Simulation summary

Compound; Symmetry; System; Theory; Remark; Result; observed
δ′-NbN; P63/mmc; -; optB88-vdW; -; "mean density of states in a window of roughly ±0.2 eV centred on E_F 0.198 states/eV per atom; average Fermi velocity 4.633 10⁵ m/s"; -
ordered Cd₀.₅Zn₀.₅O; P3m1, trigonal; -; DFT-r2SCAN; -; "a 3.395 Å; unit-cell parameter c 22.55 Å; density 6.193 g/cm^3; average nearest-neighbor distance ⟨d_NN⟩ 2.043 Å; minimum first-shell distance around O 1.942 Å; d_max from O to its first coordination shell 2.213 Å"; -
ordered Zr₀.₂₅Ti₀.₇₅O₂; P4̄m2, tetragonal; -1.5% uniaxial strain along [001]; GFN1-xTB (tight binding); -; average volume per atom 11 A^3/atom; -
TiSe₂O₆; P2₁/c, monoclinic; -; r²SCAN+D3(BJ)-ATM; -; average volume per atom 14 A^3/atom; volume 13.75 Å³/atom (diffraction)
CsCl-type SnSb; Pm3̄m, cubic; -; DFT-PBE; -; average volume per atom 27 A^3/atom; SnSb (Fm-3m): volume 28.79 Å³/atom (diffraction)
PdNi₃Si₂; P3̄m1, trigonal; -; DFT-PBEsol; -; mean density of states in a window of roughly ±0.2 eV centred on E_F 0.558 states/eV per atom; -
Pt₃Fe; Pm3̄m, cubic; on the lattice of Pt3Sn; PW91; -; net magnetic moment μ 1.1 Bohr magnetons per atom; unstrained Fe0.25Pt0.75 (alloy, Fm-3m): saturation moment per atom 0.94 μB (4.2 K, magnetization)
rhombohedral RbGeI₃; R3m, rhombohedral; +3% biaxial strain in the (10-10) plane; rSCAN; doubtful: the k-mesh, or the interpolation on it, may be too coarse; "directional harmonic mean hole mass ⟨1/m_h*⟩⁻¹ 0.247 m₀; E_strain -9.604 meV per atom"; -
TiCoPtAl; Pmmm; -; DFT-PBE; -; average volume per atom 14 A^3/atom; -
YPbSbI₂; P6̄m2, hexagonal; -; DFT (LDA); -; calculated band-gap energy 0.4 eV; -
RbLaIrO₄; I4mm, tetragonal; -; DFT (LDA); doubtful: it includes the strain energy of another functional's geometry; enthalpy of formation -2.1 eV atom⁻¹; -
Ga₂CS; P3m1, trigonal; -; GW (G0W0 from LDA); -; calculated band-gap energy 1.7 eV; -
rhombohedral Bi₂Se₃; -; -0.8% biaxial strain in the (0001) plane; GFN1-xTB (tight binding); -; softest optical mode frequency at q = 0 (negative if unstable) 46.21 cm⁻¹; -
LuGaO₃; P3m1, trigonal; -; DFT-PBEsol; doubtful; average volume per atom 12 A^3/atom; -
Ca4P2O; I4/mmm; +2.25% biaxial strain in the (110) plane; rev-vdW-DF2; -; conduction-band effective mass 0.28 m₀; -
Rb₂SeCl₃I₃; R3m, rhombohedral; at 2 GPa; DFT-HSE06; -; calculated band-gap energy 1.8 eV; -